{"formula": "Sc(SH)S", "sg": "I4₁md, no. 109", "xc": "HSEsol", "cell volume per atom [Å³/atom]": 19.1}
{"formula": "Sr₄Cu₃Sb₄S₁₂", "sg": "P1, no. 1", "case": "(100) surface plane", "xc": "DFT-r2SCAN", "remark": "on the S side of (100), O next to Sr, H to S", "activation barrier Ea for dissociative adsorption of H₂O(g) calculated with the r2SCAN functional [eV]": 0.20, "r2SCAN H₂O* dissociation barrier [eV]": 0.98, "r2SCAN transition-state energy for H₂O dissociation [eV]": 0.2, "energy of dissociatively adsorbed H₂O with adjacent fragments, using the r²SCAN functional [eV]": -0.63}
{"formula": "V₁₄N₁₅", "sg": "R3̄m, no. 166", "xc": "DFT-r2SCAN", "ΔEf [eV per atom]": -1.25}
{"formula": "CaTa₂O₆", "sg": "Pnma, no. 62", "xc": "DFT-HSE06", "cell volume per atom [Å³/atom]": 12.4, "experimental value": "volume 12.41 Å³/atom (diffraction)"}
{"formula": "Cu₂SiSe₂S", "sg": "Cc, no. 9", "case": "(010) surface plane, slab: large", "xc": "the study of adsorption in HSE06 (starting from r2SCAN's structures)", "remark": "at this coverage", "HSE06 adsorption energy of H [eV]": 0.10}
{"formula": "half-Heusler ZrPdGe", "case": "(100) surface plane", "xc": "r2SCAN+rVV10", "remark": "may be polar", "specific surface energy [J/m^2]": 2.09}
{"formula": "quartz-type GeO₂", "xc": "DFT-HSE06", "computed bandgap energy [eV]": 5.37, "experimental value": "band gap 6.6 eV (hexagonal, quartz type)"}
{"formula": "La₄Bi₂MgO₄", "sg": "I4/mmm, no. 139", "xc": "DFT-r2SCAN", "compression modulus [GPa]": 78}
{"formula": "MgAl₂O₄ spinel", "sg": "Fd3̄m, no. 227", "xc": "DFT-HSE06", "high-frequency relative permittivity": 2.87, "lowest zone-centre optical mode frequency [cm-1]": 267, "highest phonon frequency at Γ with the non-analytical term correction [cm-1]": 860, "experimental value": "electronic permittivity 3 (square of refractive index)"}
{"formula": "Ti₄Sn₁₄IrNbO₄₀", "sg": "P1̄, no. 2", "xc": "r2SCANh", "computed band gap with SOC [eV]": 1.64, "crystal density [g/cm3]": 6.64, "decomposition energy ΔEd (compound minus competing phases) [meV atom⁻¹]": 31}
{"formula": "CoNi3", "sg": "R-3m", "xc": "DFT-r2SCAN", "ΔEf [eV per atom]": 0.02}
{"formula": "V2F9", "sg": "P21/c", "xc": "r2SCAN+rVV10", "max. atomic moment [μ_B]": 0.73, "saturation magnetisation μ_0M_s [T]": 0.00, "lowest energy among non-FM spin configurations, referenced to FM [meV per magnetic atom]": -4}
{"formula": "BaU₄Pt₅", "sg": "Cmcm, no. 63", "xc": "DFT-r2SCAN", "remark": "the magnetic order is undecided", "max. atomic moment [μ_B]": 2.30, "saturation magnetisation μ_0M_s [T]": 0.00, "magnitude of the spin polarization at the Fermi level [%]": 0.00, "lowest energy among non-FM spin configurations, referenced to FM [meV per magnetic atom]": -10}
{"formula": "Ta₂C", "sg": "Cmce, no. 64", "case": "(010) surface plane", "xc": "DFT-r2SCAN", "specific surface energy [J/m^2]": 2.93}
{"formula": "Ta₃Cd", "sg": "C2/m, no. 12", "xc": "DFT-r2SCAN", "crystal density [g/cm3]": 14.63, "decomposition energy ΔEd (compound minus competing phases) [meV atom⁻¹]": 61, "E_coh [eV per atom]": 6.18, "DOS(EF) [per eV per atom]": 0.88}
{"formula": "Sc₃TaN₄", "sg": "Cmmm, no. 65", "xc": "r2SCAN+rVV10", "computed bandgap energy [eV]": 0.00}
{"formula": "TaS₂Br₂", "sg": "Fddd, no. 70", "xc": "DFT-r2SCAN", "crystal density [g/cm3]": 5.42, "E_coh [eV per atom]": 4.25}
{"formula": "CuZn₂Al", "sg": "Pmm2, no. 25", "case": "(011) surface plane", "xc": "DFT-r2SCAN", "specific surface energy [J/m^2]": 0.74}
{"formula": "Hf₂Sn", "sg": "Pnma, no. 62", "case": "neutral missing Hf atom", "xc": "DFT-r2SCAN", "M_tot(with vacancy) − M_tot(pristine) [μ_B]": 0.00}
{"formula": "Mg₃Ni₂", "sg": "P2₁/m, no. 11", "xc": "DFT-r2SCAN", "total magnetic moment per atom [μ_B/atom]": 0.00}
{"formula": "InBrCl₂", "sg": "Cccm, no. 66", "xc": "r2SCAN+rVV10", "electron density-of-states effective mass [mₑ]": 0.47, "hole density-of-states effective mass [mₑ]": 2.63, "minimum energy separation to the next conduction band for states near the CBM [eV]": 0.06, "electron effective mass in the lightest direction [mₑ]": 0.39, "heaviest principal electron mass [mₑ]": 0.56, "absolute CBM offset between spin channels [eV]": 0.00}
{"formula": "Pb₂ZrO₄", "sg": "P4₂/mbc, no. 135", "xc": "DFT-HSE06", "cell volume per atom [Å³/atom]": 18.4}
{"formula": "VMnFeSi", "sg": "F-43m", "xc": "r2SCANh", "computed Eg (direct) [eV]": 0.75, "crystal density [g/cm3]": 7.34, "decomposition energy ΔEd (compound minus competing phases) [meV atom⁻¹]": 157}
{"formula": "RhCuAl₂", "sg": "Fm3̄m, no. 225", "xc": "DFT-r2SCAN", "cell volume per atom [Å³/atom]": 13.2}